Computed values

r2SCAN+rVV10 gives Mg2Sb3B4F25 in No. 1 a bulk modulus of 27 GPa.

r2SCANh predicts that hexagonal Na3P has a volume of 23.0 Å³ per atom. Experiment gives it a volume of 23.32 Å³/atom (165 K, diffraction).

DFT-r2SCAN gives ZnGeO3 in No. 1 a net moment of 0.00 μB per atom.

DFT-r2SCAN predicts that SiTe2O8 in No. 2 has a Debye mean of the sound speeds of 4.62 km/s, a highest sound speed in any direction of 8.12 km/s, a lowest sound speed in any direction of 3.41 km/s, an acoustic impedance of a polycrystal of 33.4 MRayl and a least lattice thermal conductivity at 300 K by Cahill's model of 1.28 W/(m K).

r2SCAN+rVV10 gives Hg2Ta3Se6 in P3m1 an energy of formation of -0.74 eV per atom.

r2SCAN+rVV10 gives the (001) surface of La2O2Te in I4/mmm (remark: may be polar) a surface energy of 1.78 J/m².

DFT-r2SCAN predicts that schiavinatoite (NbBO4) (temperature: 300) has a lattice thermal conductivity in its best direction at 300 K by the Boltzmann equation in r2SCAN of 46.24 W/(m K), a mean lattice thermal conductivity with one isotope of each element at 300 K by the Boltzmann equation in r2SCAN of 38.62 W/(m K), a share of the heat-carrying phonons' scattering that is by four-phonon collisions at 300 K by the Boltzmann equation in r2SCAN of 2.3 %, a free path beyond which half of the heat is carried at 300 K by the Boltzmann equation in r2SCAN of 108.6 nm, a lattice thermal conductivity along a at 300 K by the Boltzmann equation in r2SCAN of 34.55 W/(m K) and a lattice thermal conductivity along b at 300 K by the Boltzmann equation in r2SCAN of 34.55 W/(m K).

DFT-r2SCAN predicts that a (01-11)-oriented surface of magnesium tin antimonide Mg6Sn2Sb in No. 164 has a work function of 2.76 eV.

DFT-r2SCAN gives the yttrium bismuth telluride Y2Bi2Te in No. 129 an energy of formation of -1.12 eV per atom.

phonons alone in PBEsol, with the spins held in order, at 300 K gives the Gd-Fe-Ni compound GdFeNi2 in No. 194 a phonon-limited mean free path of electrons at 300 K of 6.2 nm and a phonon-limited resistivity at 300 K of 59.81 μΩ cm.

DFT-r2SCAN gives HgAs2 in P-3m1 a density of 6.83 g/cm³ and a cohesive energy of 2.06 eV/atom.

DFT-PBEsol gives the lutetium magnesium nitride Lu3Mg2N4 in No. 166 a net moment of 0.00 μB per atom.

DFT-r2SCAN predicts that GaFe7Ba8Si4O28 in No. 3 (element: O) has a mean screening shift of O 1s of 1.70 eV.

DFT-HSE06 gives the rubidium tin arsenide Rb2Sn5As6 in No. 217 a calculated least direct gap of 0.71 eV.

r2SCANh predicts that the lithium zinc niobium oxide LiZnNbO4 in No. 74 has a volume of 10.9 Å³ per atom. Experiment gives LiZnNbO4 (P4322) a volume of 11.09 Å³/atom (diffraction).

rev-vdW-DF2 gives BiAsTe2S in R3m a calculated band gap of 0.21 eV.

DFT-r2SCAN gives the Y-Mg-Ru compound Y2Mg2Ru in No. 139 a logarithmic mean energy of the phonons that couple in r2SCAN of 15.7 meV and a product of λ and the phonons' mean square energy in r2SCAN of 82 meV².

G0W0@r2SCAN gives LiAuGa2 in Fm-3m a lifetime of electrons at 2 eV by G0W0 of 10.1 fs, an inelastic mean free path of electrons at 2 eV by G0W0 of 10.9 nm, an inelastic mean free path of electrons at 5 eV by G0W0 of 3.2 nm, a lifetime of holes at 2 eV by G0W0 of 12.1 fs and an inelastic mean free path of holes at 2 eV by G0W0 of 13.1 nm.

DFT-r2SCAN predicts that an ordered Mg2Ge0.5Si0.5(100) slab in No. 65 (remark: perhaps lowered by a distortion) has a surface energy of 0.69 J/m².

r2SCAN+rVV10 gives the Ni-Ir-Pt compound Ni2IrPt2 in No. 12 a bulk modulus of 267 GPa.

r2SCAN+rVV10 gives the indium iridium sulfide In7Ir9S24 in No. 12 an energy of formation of -0.58 eV per atom.

perturbation theory (r2SCAN) predicts that NiAs-type MgPo in P63/mmc has an electronic permittivity, as AMSET was given it of 9.9.

DFT-r2SCAN predicts that pyrochlore Ir2Ca2O7 has a net moment of 0.08 μB per atom.

r2SCAN+rVV10 predicts that the cesium nickel selenide Cs2NiSe16 in No. 117 has a net moment of 0.00 μB per atom.